First-principles data

formula, space group, case, functional, remark, result, observed
GaCoRuTi, F-43m, at 2 gigapascals, BEEF-vdW, -, density of states within about 0.2 eV of the Fermi level 0.147 states/eV per atom, -
PbNi4Sc, Cmmm, in the ScNi4Ga lattice, r2SCAN meta-GGA, -, density of states within about 0.2 eV of the Fermi level 0.716 states/eV per atom, -
TiZrSi2, Amm2, -, HISS, -, density of states within about 0.2 eV of the Fermi level 0.246 states/eV per atom; mean Fermi velocity 4.477 10⁵ m/s, -
Ag2Ni3Zn, P4/mmm, -, DFT (PBEsol), -, density of states within about 0.2 eV of the Fermi level 0.907 states/eV per atom; shear modulus (Hill average) 49.46 GPa; Young's modulus (Hill average) 134.9 GPa; elastic constant C11 228.0 GPa; elastic constant C12 112.0 GPa; elastic constant C13 157.5 GPa, -
Cu3Ni2Sr, P6/mmm, in the SrNi2Zn3 lattice, r2SCAN meta-GGA, -, "density of states within about 0.2 eV of the Fermi level 0.690 states/eV per atom; largest spin moment on one atom 0.027 μB; Drude plasma energy (mean over directions) 4.012 eV; Drude plasma energy (in the basal plane) 3.832 eV; Drude plasma energy (along c) 4.349 eV; resistivity times mean free path, ρλ (mean over directions) 14.66 10⁻¹⁶ Ω m²", -
Al3NiLa, I-4m2, -, HSE06 hybrid DFT, -, density of states within about 0.2 eV of the Fermi level 0.408 states/eV per atom, -
Sn3Ge2, Imm2, at 1 gigapascals, HSE06 hybrid DFT, -, density of states within about 0.2 eV of the Fermi level 0.029 states/eV per atom, -
W3N2, R-3m, -, HSE06 hybrid DFT, -, density of states within about 0.2 eV of the Fermi level 0.377 states/eV per atom, -
Mn2CaP2, P2_1/m, -, PBEsol+SOC, doubtful, "density of states within about 0.2 eV of the Fermi level 0.832 states/eV per atom; largest spin moment on one atom 1.400 μB; largest orbital moment on one atom, in size 0.025 μB", "Mn2CaP2 (P-3m1): ordered moment 4.2 μB (for Mn, give or take 0.5, at a low temperature, by neutron diffraction, on a single crystal)"
ZnZr2Cd2, I4/mmm, in the Mg2Zr2Zn lattice, r²SCAN+rVV10, -, density of states within about 0.2 eV of the Fermi level 0.694 states/eV per atom, -
Sc2TiN, Immm, -, HSE03, -, density of states within about 0.2 eV of the Fermi level 0.507 states/eV per atom; mean Fermi velocity 3.371 10⁵ m/s, -
Hf2CB, I4_1/amd, -, LAK, -, density of states within about 0.2 eV of the Fermi level 0.322 states/eV per atom, -
ZrV3C4, Pm-3m, on the lattice of TaV3C4, DFT (PBEsol), -, density of states within about 0.2 eV of the Fermi level 0.515 states/eV per atom, -
Rh2Sc3, P-3m1, -, SCAN, -, density of states within about 0.2 eV of the Fermi level 0.695 states/eV per atom, -
NbMo, Fd-3m, on the lattice of VMo, PBEsol+SOC, -, density of states within about 0.2 eV of the Fermi level 0.560 states/eV per atom; mean Fermi velocity 8.943 10⁵ m/s, -
ε-TiO, -, -, GFN1-xTB (tight binding), -, density of states within about 0.2 eV of the Fermi level 0.833 states/eV per atom, -
Ir2HfSc, Fm-3m, -, SOGGA11, -, "density of states within about 0.2 eV of the Fermi level 0.754 states/eV per atom; mean Fermi velocity 5.097 10⁵ m/s; Drude plasma energy (mean over directions) 6.260 eV; resistivity times mean free path, ρλ (mean over directions) 7.884 10⁻¹⁶ Ω m²", -
TiGeSi, Cmmm, in the WGeSi lattice, r²SCAN+SOC, -, density of states within about 0.2 eV of the Fermi level 0.753 states/eV per atom, -
ZnNiPtHf, F-43m, (111) plane strained biaxially by +2%, HSE06 hybrid DFT, -, "density of states within about 0.2 eV of the Fermi level 0.457 states/eV per atom; mean Fermi velocity 6.400 10⁵ m/s; energy relative to the unstrained cell 10.70 meV/atom; mean in-plane stress, positive in tension 5.270 GPa", -
InZnScLu, I4/mmm, (110) plane strained biaxially by +1.5%, r²SCAN+SOC, -, "density of states within about 0.2 eV of the Fermi level 0.641 states/eV per atom; energy relative to the unstrained cell 2.631 meV/atom; mean in-plane stress, positive in tension 1.316 GPa", -
AlLa2Y, P4/mmm, on the lattice of MgLa2Y, OFR2, -, density of states within about 0.2 eV of the Fermi level 1.528 states/eV per atom; mean Fermi velocity 2.578 10⁵ m/s, -
Co4MoTi5, P4/mmm, (110) plane strained biaxially by -1.5%, DFT (PBEsol), -, "density of states within about 0.2 eV of the Fermi level 0.962 states/eV per atom; energy relative to the unstrained cell 4.838 meV/atom; mean in-plane stress, positive in tension -4.350 GPa", -
ZnAuTi, P-3m1, in the TiRhZn lattice, TM, -, density of states within about 0.2 eV of the Fermi level 0.516 states/eV per atom, -
TiTa2Mo, F-43m, on the lattice of TiV2Mo, MS0, -, density of states within about 0.2 eV of the Fermi level 1.161 states/eV per atom; mean Fermi velocity 5.592 10⁵ m/s, -